{"formula": "Au₅Y₄La", "sg": "P4/mmm", "case": "(110) surface, 10.0-Å-thick slab", "xc": "HISS", "computed band gap [eV]": 0.00}
{"formula": "ScAuAgGa", "sg": "F-43m", "case": "(110) surface, 6.9 Å film", "xc": "r²SCAN", "computed band gap [eV]": 0.00}
{"formula": "Ir₂Zr", "sg": "I4₁/amd", "case": "(001) surface, 18.5-Å-thick slab", "xc": "HSE", "computed band gap [eV]": 0.00, "observed": "bulk Ir2Zr (Laves, Fd-3m): band gap = 0 eV (a metal, no gap)"}
{"formula": "Cd₂Mg₂S₃Se", "sg": "Cm", "case": "(010) surface, 8.2-Å-thick slab", "xc": "PBEsol+D3(BJ)", "computed band gap [eV]": 2.25}
{"formula": "PdAuSb2", "sg": "P-3m1", "case": "(10-10) surface, 11.1 Å film", "xc": "HSE", "computed band gap [eV]": 0.00}
{"formula": "SnGe₂", "sg": "Imma", "case": "(001) surface, H-terminated 12.0 Å slab", "xc": "GGA-PBEsol", "computed band gap [eV]": 0.00}
{"formula": "NiCo₃", "sg": "Pmmn", "case": "(100) surface, 4.0-Å-thick slab", "xc": "HSE", "computed band gap [eV]": 0.00}
{"formula": "MoScO₂", "sg": "R3̄m", "case": "(101̄0) surface, 4.4-Å-thick slab", "xc": "HSE", "computed band gap [eV]": 0.00}
{"formula": "Sn₂NiBa", "sg": "R3̄m", "case": "(112̄0) surface, 4.3-Å-thick slab", "xc": "r2SCAN+rVV10", "computed band gap [eV]": 0.00}
{"formula": "Zn₂PdY₃", "sg": "P4/mmm", "case": "(110) surface, 5.0-Å-thick slab", "xc": "r²SCAN", "computed band gap [eV]": 0.00}
{"formula": "HfYN₂", "sg": "R3̄m", "xc": "HSE", "computed band gap [eV]": 0.00}
{"formula": "barium indium oxide (Ba₂In₂O₅)", "sg": "C2/m", "case": "(001) surface, 17.8-Å-thick slab", "xc": "HISS", "computed band gap [eV]": 3.26, "observed": "Ba2In2O5 (Ima2): optical gap = 2.94 eV (at an unstated temperature, by diffuse reflectance spectroscopy, on a polycrystal)"}
{"formula": "TiPt2Ga", "sg": "P63/mmc", "xc": "r²SCAN", "computed band gap [eV]": 0.00}
{"formula": "Ca2Ir2Ni", "sg": "Immm", "case": "(100) surface, 8.7 Å film", "xc": "DFT-LDA", "computed band gap [eV]": 0.00}
{"formula": "AlGa₂NAs₂", "sg": "Cm", "case": "(010) surface, 3.7-Å-thick slab", "xc": "vdW-DF", "computed band gap [eV]": 2.21}
{"formula": "PbInBa₂P", "sg": "P2₁/m", "case": "(010) surface, 4.7-Å-thick slab", "xc": "HSE", "computed band gap [eV]": 0.56}
{"formula": "NbHfSeSTe₂", "sg": "P1", "xc": "rVV10", "computed band gap [eV]": 0.00}
{"formula": "Ir₂Zr₂SiGe", "sg": "Pmn2₁", "xc": "HSE", "computed band gap [eV]": 0.00}
{"formula": "CaMgP", "sg": "I4/mmm", "case": "(100) surface, 8.2 Å film", "xc": "TASK", "computed band gap [eV]": 0.33}
{"formula": "NbRbCs₂OF₅", "sg": "I4mm", "case": "(100) surface, 13.3-Å-thick slab", "xc": "GGA-PBEsol", "computed band gap [eV]": 0.00}
{"formula": "Al5P2As2Sb", "sg": "R3m", "case": "(11-20) surface, 8.0 Å film", "xc": "HSE12", "computed band gap [eV]": 1.73}
{"formula": "SrCaAu2Ga2", "sg": "P-3m1", "case": "(11-20) surface, 6.8 Å film", "xc": "HSE", "computed band gap [eV]": 0.00}
{"formula": "Hf3PtS4Te4", "sg": "P2/m", "case": "sheet, 2 layers", "xc": "r2SCAN+D3(BJ)-ATM", "computed band gap [eV]": 0.00}
{"formula": "Au3In5Sn", "case": "(010) film, about 14 Å thick ({110} on the underlying cubic axes)", "xc": "r²SCAN", "computed band gap [eV]": 0.00}